Q: What does LDA give for a (001) slab of rock-salt YbTe (thickness t = 15.6 Å)?
A: The theoretical band gap is 0.00 eV.
Experiment gives bulk YbTe (Fm-3m) a band gap of 2.0 eV.

Task: estimate the LDA result for a (11$\bar{2}$0) slab of YCuTe$_{2}$ (P3m1, trigonal) (thickness t = 4.3 Å).
Answer: electron affinity 3.60 eV

Task: estimate the PBEsol result for the (010) surface of InAlN2 (Pna21) (16.6 Å film).
Answer: average nearest-neighbor distance ⟨d$_{NN}$⟩ 1.933 Å, extent of the slab's atomic coordinates along the surface normal 15.23 Å and min. internuclear distance 1.790 Å

Q: What does PBE give for a substitutional hafnium atom (Hf$_{\mathrm{Fe}}$) in bcc Fe (12.5% Hf doping)?
A: The DOS near E$_{F}$ (about ±0.4 eV) is 0.849 states/eV per atom, the DOS spin polarization near E$_{F}$ is -2.88 %, the total spin moment per cell is 14.36 μB and the maximum atom-resolved spin moment is 2.410 μB.

Task: estimate the PBE0@PBE result for a 2D sheet of monoclinic As$_{2}$Se$_{3}$ (layer count 1).
Answer: electron affinity 3.02 eV

Q: What does LDA give for a neutral nickel vacancy defect (Vac$_{\mathrm{Ni}}$) (site 1 of 2) in CoNi$_{3}$Si$_{8}$ (Cmmm, orthorhombic) (24-atom supercell)?
A: The DOS near E$_{F}$ (about ±0.4 eV) is 0.266 states/eV per atom.

Task: estimate the HSE06 result for rock-salt PbTe (Fm-3m).
Answer: theoretical widest gap in the density of states around E$_{F}$ 1.099 eV and theoretical E$_{gap}$ (HOMO-LUMO) 1.099 eV
Measurements on it find a band gap of 0.29 eV (powder, diffuse reflectance).

Q: What does PBE give for Sn$_{4}$GeSi$_{3}$ (Pmm2, orthorhombic)?
A: The theoretical E$_{gap}$ (HOMO-LUMO) is 0.000 eV.

Q: What does SevenNet-l3i5 (machine-learned potential) give for Y$_{2}$AsPO$_{8}$ (I$\bar{4}$m2, tetragonal)?
A: The volume is 13.0 Å³/atom.

Q: What does MACE-MPA-0 (machine-learned potential) give for MnZnTe$_{2}$ (P$\bar{3}$m1, trigonal)?
A: The shear modulus (VRH average) is 10.35 GPa, the E$_{Hill}$ is 28.98 GPa, the elastic constant C$_{11}$ is 65.57 GPa, the elastic constant C$_{12}$ is 41.37 GPa, the elastic constant C$_{13}$ is 37.25 GPa and the elastic constant C$_{33}$ is 71.92 GPa.

Task: estimate the PET-OMat-S (machine-learned potential) result for a (110) slab of CoNiGeSi (Pmm2, orthorhombic) (thickness t = 4.4 Å) (remark: doubtful).
Answer: surface energy γ 0.94 J m⁻²

Task: estimate the PW91 result for a neutral sulfur-on-selenium antisite defect (S$_{\mathrm{Se}}$) in Cd$_{2}$SSe (P$\bar{4}$m2, tetragonal) (32-atom supercell at +3% equibiaxial strain parallel to (001), pure elements as reservoirs) (remark: doubtful: it includes the strain energy of another functional's geometry).
Answer: defect formation enthalpy ΔH$_{f}$ -0.15 eV